Simulation summary

| formula | symmetry | case | method | remark | result | lab value |
|---|---|---|---|---|---|---|
| Ti₇NiSi₈ (titanium nickel silicide) | Pm | (001) plane strained biaxially by -2.4% | DFT (LDA) | - | electronic density of states near the Fermi level (within about 0.4 eV) 0.544 states/eV per atom | - |
| Sn₂SeS₃ | - | 2D sheet, biaxially strained in plane by +1.5% | DFT-PBE | - | E_vac − E_CBM 5.4 eV | - |
| cubic NaBH₄ | F4̄3m | - | HSE06@PBE | - | calculated Eg (direct) 8.095 eV | - |
| K2Hf2O5 | Pnna | - | DFT-PBEsol | - | longest K bond length in the first coordination shell 2.693 angstrom | - |
| nickeline (NiAs) | - | (101̄0) plane strained biaxially by -1% | DFT-r2SCAN | - | electronic density of states near the Fermi level (within about 0.2 eV) 0.491 states/eV per atom; avg. Fermi velocity vF 5.966 10⁵ m/s; E(ε) − E(0) 1.766 meV atom⁻¹; mean in-plane normal stress in the tension-positive convention -2.000 GPa | - |
| SnSiO₄ | F4̄3m | at 0.5 GPa | RPBE | - | effective mass of electrons 0.48 mₑ | - |
| ZrGeO₄ | Cmmm | - | DFT-PBEsol | - | mean atomic volume 11 A^3/atom | ZrGeO4 (I41/a): volume = 10.41 Å³/atom (diffraction) |
| Au2In6Sn | P-3m1 | P3m1 order with 33% unlike pairs | DFT-PBE | doubtful: it includes the strain energy of another functional's geometry | formation energy -0.1 eV per atom | - |
| BeZnS₂ (beryllium zinc sulfide) | P3m1 | (0001) plane strained biaxially by -3% | GW (G0W0 from PBE) | - | calculated band gap 4.1 eV | - |
| MgZnO₂ (magnesium zinc oxide) | Pmma | (100) plane strained biaxially by -2% | LDA (VWN) | - | calculated Eg (direct) 2.417 eV | MgZnO2 (alloy, P63mc): band gap = 4.5 eV (film) |
| Ti₄PdPt₃Si₄ (titanium palladium platinum silicide) | P4̄3m | - | GLLB-SC | - | directionally averaged hole effective mass (harmonic mean) 0.765 mₑ | - |
| CuAu-ordered Ga₂PAs | P4̄m2 | (001) plane strained biaxially by +0.8% | PBE+D3 | - | calculated Eg (direct) 0.778 eV | GaP0.5As0.5 (alloy, F-43m): smallest direct gap = 2.04 eV (polycrystal, 1e+17 carriers per cm³, 300 K, electroreflectance) |
| perovskite YGaO₃ | - | - | DFT-r2SCAN | - | directionally averaged hole effective mass (harmonic mean) 1.214 mₑ | - |
| SnSi4CGe4 | R3m | at 6 GPa | GFN1-xTB (tight binding) | - | mean atomic volume 20 A^3/atom | - |
| Y₂PCl₂F | Pmmm | - | PET-MAD-S 1.6 (machine-learned potential) | - | formation energy -2.4 eV per atom | - |
| In₄S₃Te₃ | C2/m | - | PET-OMat-S (machine-learned potential) | doubtful: it includes the strain energy of another functional's geometry | formation energy -0.3 eV per atom | - |
| Na₂AlInSi₄O₁₂ | C2 | (001) plane strained biaxially by +2.4% | DFT-PBE | - | directionally averaged hole effective mass (harmonic mean) 3.455 mₑ; E(ε) − E(0) 6.223 meV atom⁻¹; mean in-plane normal stress in the tension-positive convention 3.578 GPa | - |
| Al₃Se₂S | - | 2D sheet | DFT (LDA) | - | E_vac − E_CBM 4.2 eV | - |
| hexagonal CdTe | - | - | vdW-DF-cx | - | mean atomic volume 34 A^3/atom | CdTe (F-43m): volume = 34.01 Å³/atom (diffraction) |
| CdMg4S5 | R3m | - | revPBE | - | effective mass of electrons 0.26 mₑ | - |
| InGaAl₂S₆ (indium gallium aluminum sulfide) | R3 | - | MACE-MPA-0 (machine-learned potential) | - | formation energy -0.7 eV per atom | - |
| CuBaGaF₆ (copper barium gallium fluoride) | P312 | - | r2SCAN+D3(BJ) | - | calculated band gap 0.8 eV | - |
| InGaAl₂O₆ (indium gallium aluminum oxide) | Cm | -3% biaxial strain parallel to (010), zero out-of-plane strain | DFT-PBEsol | without LO-TO splitting | maximum zone-center phonon frequency (no LO-TO splitting) 830 cm^-1 | - |
| Ni-Sn-Bi compound Ni₃Sn₂Bi₂ | Cm | at 9 GPa | DFT-PBEsol | - | mean atomic volume 18 A^3/atom | - |